Calculated properties

Within DFT-LDA, a sheet of InGaSeTe is found to have a theoretical smallest direct gap of 1.583 eV.
MnP-type PdSi [Pnma] was studied in r2SCAN meta-GGA, where its volume equals 14.8 Å³/atom. When it is measured, the volume is 14.65 Å³/atom (diffraction).
V2MoHfO8 [C222] (2 + 2 superlattice) was studied in DFT (PBEsol), where its volume equals 12.0 Å³/atom.
Within rev-vdW-DF2, a free-standing 2D crystal of cobalt(II) chloride (two layers, parallel, Cl over a deeper Cl) is found to have an electron affinity of 6.28 eV.
Within DFT (PBE), PdCoFe [P3m1] is found to have a theoretical band gap of 0.00 eV.
Re2WNbP4 [Pmm2] (2 + 2 superlattice) was studied in DFT (PBEsol), where its density equals 11.20 g/cm³, its mean distance to the nearest neighbour equals 2.441 Å, its lattice constant a equals 3.174 Å, its lattice constant b equals 12.92 Å, its lattice constant c equals 5.590 Å and its mean distance from W to its 6 nearest neighbours equals 2.440 Å.
Within DFT (PBE), PtFe2B3 [Cmcm] (remark: not the ground state) is found to have a net magnetic moment of 0.22 μB/atom.
Within rev-vdW-DF2, Sn2Ge2SSe3 [Pm] (4 + 4 superlattice) is found to have a formation energy of -0.38 eV/atom.
Within DFT-LDA, WSSe [Cm] (remark: doubtful: it includes the strain energy of another functional's geometry) is found to have a formation energy of -0.80 eV/atom.
Within DFT (PBE), ZnCdSSe [R3m] is found to have a mean electron effective mass of 0.10 m_e.
Within LDA+U, 2H delafossite copper gallium oxide (remark: doubtful) is found to have a hole mass (harmonic mean over directions) of 2.351 m_e.
Within PBE+D3(BJ), a free-standing 2D crystal of niobium diselenide (two layers, parallel, Se over Se) is found to have a work function of 5.55 eV.
Within PBE+D3(BJ), SnTaSe2S2 [Pm] (1 + 1 superlattice) is found to have a density of states within about 0.4 eV of the Fermi level of 0.320 states/eV per atom.
VTaCN [Pmm2] (2 + 2 superlattice) was studied in PET-OMat-S (machine-learned potential), where its formation energy equals -0.73 eV/atom.
TiTaMo2 [C2/m] was studied in DFT (PBE), where its formation energy equals -0.07 eV/atom.
PtPdSi [I-4m2] was studied in rSCAN, where its density of states within about 0.4 eV of the Fermi level equals 0.404 states/eV per atom.